Computed values

[r²SCAN] NbP (P-6m2, #187): bulk modulus B = 192 GPa; vs measured: NbP (I41md): bulk modulus = 207 GPa (synchrotron XRD in a diamond anvil cell)
[r2SCAN+rVV10] RbErS2 (R-3m, #166): bulk modulus B = 51 GPa